{"compound": "Co1 Cu1 Rh1 Ti1", "space_group": "F-43m, no. 216", "method": "LDA", "formation energy [eV per atom]": -0.33}
{"compound": "GeBiSbTe4", "system": "sheet", "method": "HSEsol", "theoretical direct gap E_g,dir [eV]": 0.745}
{"compound": "As3 Sb1 Se6", "space_group": "P21/m, no. 11", "system": "+1.6% uniaxial strain parallel to [100]", "method": "rev-vdW-DF2", "electron effective mass [m₀]": 0.19}
{"compound": "Co4 Ge2 Hf2 Si2 Zr1", "space_group": "Immm, no. 71", "method": "PET-OMat-S (machine-learned potential)", "formation energy [eV per atom]": -0.76}
{"compound": "Ba1 O8 V5", "space_group": "P4/m, no. 83", "method": "PBEsol", "remark": "without LO-TO splitting", "maximum zone-center phonon frequency (no LO-TO splitting) [cm⁻¹]": 627}
{"compound": "Cs3RbSe2", "space_group": "Ibam", "method": "r2SCAN", "remark": "doubtful", "hole effective mass (harmonic mean over directions) [m₀]": 2.641}
{"compound": "Li3 O4 Ta1", "space_group": "Pmn21, no. 31", "system": "7.5 GPa", "method": "DD-r2SCANH", "theoretical direct gap E_g,dir [eV]": 7.001, "experimental value": "Li3 O4 Ta1 (alloy, Fm-3m) at ambient pressure: smallest direct gap = 4.95 eV (diffuse reflectance)"}
{"compound": "Bi1 Br5 Sr4", "space_group": "C2/m, no. 12", "method": "r2SCAN", "lattice parameter a [Å]": 19.69, "cell length b [Å]": 4.679, "cell length c [Å]": 8.983, "ρ_calc [g/cm^3]": 4.073, "mean distance to the closest neighbouring atom [Å]": 3.135, "∠(a, c) of the conventional cell [deg]": 109.1}
{"compound": "Ge1 Se1", "space_group": "I4/mmm, no. 139", "method": "r2SCAN+rVV10", "remark": "doubtful", "n at 589 nm": 5.874, "experimental value": "Ge1 Se1 (Pnma): refractive index = 4.25 (at 589 nm)"}
{"compound": "Cu4Ge2TeSSe4", "space_group": "Cm", "system": "-3% biaxial strain in the (010) plane", "method": "vdW-DF-cx", "remark": "doubtful: the gap is so narrow that the bands may be crossed or inverted", "theoretical direct gap E_g,dir [eV]": 0.050}
{"compound": "C16H4F6P2Te2", "space_group": "P-1", "method": "r2SCAN+D3(BJ)", "formation energy [eV per atom]": -0.27}
{"compound": "PdS2F6", "space_group": "P-1", "method": "HSE06", "theoretical direct gap E_g,dir [eV]": 3.627}